Calculated properties

We ran PET-MAD-S 1.6 (machine-learned potential) on BaGeF6 in Fm-3m and found that its bulk modulus is 49 GPa.

We ran HSE06 on W2Ru5Ag in Amm2 and found that its calculated VBM–CBM gap is 0.00 eV.

We ran SCAN0 on CdTiO3 in R3c (on the lattice of MgTiO3) and found that its calculated E_g^dir is 5.162 eV. As measured, unstrained CdTiO3 (Pnma) has a band gap of 2.8 eV (powder, diffuse reflectance).

When BaRh2Sb2 in I4/mmm is calculated with r2SCAN, the D_calc is 7.785 g/cm3, the average nearest-neighbor distance is 2.797 Å, the lattice parameter a is 4.300 Å, the lattice parameter c is 13.53 Å and the average Sb-site bond length (4 nearest neighbors) is 2.596 Å.

When NbPt in P4/mmm is calculated with HSE06 (remark: without LO-TO splitting), the highest phonon wavenumber at q = 0 (without LO–TO splitting) is 192 cm⁻¹.

We ran r2SCAN on 15R-carborundum (+1.6% biaxial strain in the (11-20) plane, other dimensions held) and found that its lowest zone-centre optic mode frequency (negative when imaginary) is 168.5 cm⁻¹.

We ran r2SCAN on 2H delafossite AuAlO2 and found that its calculated VBM–CBM gap is 0.99 eV.

When alpha-AuO2F6 is calculated with r2SCAN+D3(BJ) (remark: without LO-TO splitting), the highest phonon wavenumber at q = 0 (without LO–TO splitting) is 1814 cm⁻¹.

When strontium metatantalate (SrTa2O6) in C2/m is calculated with MACE-MPA-0+D3(BJ) (machine-learned potential), the cell volume per atom is 14.8 A^3/atom. Measurements on SrTa2O6 (Pnma) find a volume of 13.12 Å³/atom (diffraction).

We ran PET-OMAD-S (machine-learned potential) on Sc3In2YN6 in P2/m (remark: without LO-TO splitting) and found that its highest phonon wavenumber at q = 0 (without LO–TO splitting) is 634 cm⁻¹.

We ran PBEsol on SrCuInSe3 in P21/m and found that its heat of formation is -0.93 eV atom⁻¹.

We ran PBEsol on Pt5Cu in Cmmm and found that its Θ_D (elastic) is 290.2 K.